Simulation summary

[DFT (PBEsol)] MgCd₃Zn₂S₆, (10-10) slab, ~12 Å thick ({11-20} of the parent hexagonal lattice), outermost S replaced by Te: electron affinity = 3.8 eV
[SOGGA] CdBi₂ [I4₁22, tetragonal] (remark: doubtful): density of states within about 0.4 eV of the Fermi level = 0.317 states/eV per atom
[SevenNet-l3i5 (machine-learned potential)] TiCu2Al [Fm-3m]: volume = 14 Å³/atom; vs observed: volume = 13.66 Å³/atom (diffraction)
[HLE17] scheelite-type EuMoO₄: largest spin moment on one atom = 6.482 μB
[vdW-DF2] Cu3AsS4 [I-42m]: density of states within about 0.4 eV of the Fermi level = 0.203 states/eV per atom
[r2SCAN meta-GGA] MoRu₆Al₅ [Immm, orthorhombic], iron dopant on a ruthenium site (next to 7 Al and 1 Mo), 1 out of 12: lattice constant a = 4.243 Å, lattice constant b = 5.984 Å, lattice constant c = 12.66 Å, mean distance from the doped site to its 8 nearest neighbours = 2.560 Å, change in volume per atom = -0.935 %
[r2SCAN meta-GGA] Mg3Ag4Al [R-3m], neutral Mg-on-Ag antisite (8-fold site), 32-atom cell: mean outward shift of the defect site's first shell of neighbours = 0.083 Å, largest shift of a host atom = 0.091 Å
[r²SCAN+SOC] Pt4Cu3 [I4/mmm], Ir substituting for Pt (site 1 of 2), 1 in 20: density of states within about 0.4 eV of the Fermi level = 0.812 states/eV per atom
[PET-OMAD-S (machine-learned potential)] ordered Hf₀.₂Ti₀.₈C [R-3m, rhombohedral], tungsten dopant on a hafnium site, 1 out of 4: substitution energy = 0.9 eV
[AK13] post-perovskite MgGeO3 [Cmcm], Ru substituting for Ge, 1 in 6: net spin moment of the cell = 1.998 μB
[r2SCAN meta-GGA] chalcopyrite CuAlS₂ [I-42d, tetragonal], cobalt dopant on an aluminum site, 1 out of 8: lattice constant a = 5.279 Å, lattice constant c = 10.51 Å, mean distance from the doped site to its 4 nearest neighbours = 2.259 Å, change in volume per atom = -0.336 %
[r2SCAN meta-GGA] Cu6ZnO8 [I4/mmm], Se substituting for O, 1 in 16: density of states within about 0.4 eV of the Fermi level = 0.428 states/eV per atom
[AM05] Zr₅N₅O₂ [C2/m, monoclinic], neutral vacant zirconium site (next to 4 N and 2 O), 36 atoms per supercell, pure elements as reference (remark: doubtful: it includes the strain energy of another functional's geometry): formation energy = 7.2 eV
[BEEF-vdW] Ti₃Mn₅In [Imm2, orthorhombic]: density of states within about 0.4 eV of the Fermi level = 0.961 states/eV per atom
[DFT (PBEsol)] Zr3In2Al [P4/mmm] (remark: without LO-TO splitting): highest zone-center phonon frequency = 300 cm-1
[r2SCAN meta-GGA] ordered Sc₀.₅In₀.₅N [Pmc2₁, orthorhombic], tin dopant on a scandium site, 1 out of 8: calculated widest gap near the Fermi level = 1.888 eV, calculated gap between filled and empty levels = 0.000 eV